First-principles data

Crystal, Symmetry, Case, measured, Theory, Remark, Result
C15 HfV2, -, "neutral vanadium on the Hf site, supercell of 24 atoms, under vanadium-rich conditions", -, WC, doubtful: it includes the strain energy of another functional's geometry, ΔEf 0.67 eV
CaF2-type CoSi2, -, -, volume 12.87 Å³/atom (diffraction), DFT-PBEsol, -, average volume per atom 12.6 A^3/atom
Sc3In3Ga2BAl3N12, P3, -, -, DFT (r2SCAN), -, theoretical density 4.955 g/cm3; average nearest-neighbor distance 1.906 Å; cell length a 5.676 Å; cell parameter along the c axis 10.55 Å; mean nearest-neighbour (NN) distance of gallium for a coordination number of 4 1.980 Å; mean nearest-neighbour (NN) distance of indium for a coordination number of 4 2.142 Å
Mg6ZnCd3O10, Pm, -, -, DFT-PBE, -, mean nearest-neighbour (NN) distance of zinc for a coordination number of 6 2.225 Å; mean nearest-neighbour (NN) distance of cadmium for a coordination number of 6 2.339 Å
B2NP(11-20), R3m, 5.8 Å thick film, -, hybrid DFT (HSE06), -, theoretical direct band gap 2.082 eV
C49 TiSi2(001), -, 5.4 Å thick film, -, DFT-PBE, -, surface energy σ 1.68 J/m2
YScN2, P4/mmm, "(110) surface, 9.4 Å film", -, DFT-PBE, -, electron affinity (EA) 3.03 eV
HfZrSe2Te2, Pm, "free-standing 2D crystal, number of layers: 2", -, optB88-vdW, -, WF 4.48 eV